First-principles data

Compound & Space group & System & Functional & Remark & Result & experiment \\
\hline
Ti2Rh & I4/mmm & Mg substituting for Rh, 1 in 9 & r2SCAN+SOC & - & substitution energy E_sub 2.74 eV & - \\
Ca6YSe8 & Fm-3m & - & GGA-PBEsol & - & DOS near EF (about ±0.4 eV) 0.378 states/eV per atom & - \\
Ca6S5 & C2/m & neutral interstitial H, 33-atom cell & r²SCAN & - & max. displacement of host atoms 0.071 Å & - \\
Cu3VS4 & I-42m & Mo incorporated on the vanadium sublattice, 1 in 4 & r²SCAN & - & net spin magnetisation per cell 1.001 Bohr magnetons; highest spin magnetic moment among all atomic sites 0.609 Bohr magnetons & - \\
BaMg2Ge2 (100) surface & I4/mmm & 6.9 Å film & DFT-LDA & - & calculated E_gap 0.00 eV & - \\
Ti4N2AsSb & P-6m2 & Si incorporated on the As sublattice, 1 in 4 & LAK & - & DOS near EF (about ±0.4 eV) 0.518 states/eV per atom & - \\
Sc3GeN (100) surface & P4/mbm & 9.1 Å film & GGA-PBEsol & - & work function φ 2.59 eV & - \\
In2Al6As3Sb5 & R3m & Si substituting for Sb (site 5 of 5), 1 in 15 & GGA-PBEsol & doubtful: it relaxed to a cell whose proportions differ from the given one's by over 8% & substitution energy E_sub 0.96 eV & - \\
Cd4Au4InSn3 & P-43m & - & GGA-PBEsol & - & enthalpy of formation -0.20 eV atom⁻¹ & - \\
Hf2ZrSiC4 & P3m1 & (11-20) surface, 7.0 Å film & HSE & - & average distance from each atom to its closest neighbor 2.003 Å; film thickness measured between the outermost atomic centers 5.387 Å; shortest nearest-neighbor distance 1.788 Å & - \\
K2TiBr4I2 (001) surface & C2/m & 6.2 Å film & HSE12 & - & calculated lowest direct band-gap energy E_dir 2.755 eV & - \\
Sr3SeTe2 (001) surface & Immm & 13.8 Å film & HSE & - & valence band maximum below the vacuum level 4.77 eV & - \\
scheelite-type YVO4 & - & - & AM05 & doubtful: it includes the strain energy of another functional's geometry & enthalpy of formation -3.06 eV atom⁻¹ & - \\
Ba2PtZn2 & C2/m & Au incorporated on the Pt sublattice, 1 in 6 & HSE03 & - & DOS near EF (about ±0.4 eV) 0.602 states/eV per atom & - \\
BaNb2O6 & Pbam & Pb incorporated on the Nb sublattice, 1 in 8 & r2SCAN+rVV10 & - & calculated largest Eg near the Fermi energy 2.966 eV; calculated electronic gap between occupied and empty levels 0.000 eV & undoped BaNb2O6 (C2221): band gap 3.84 eV (powder, diffuse reflectance) \\
CdClI & P21/m & two-dimensional (2D) nanosheet, 3 layers & r2SCAN+D3(BJ)+SOC & - & EA 3.52 eV & - \\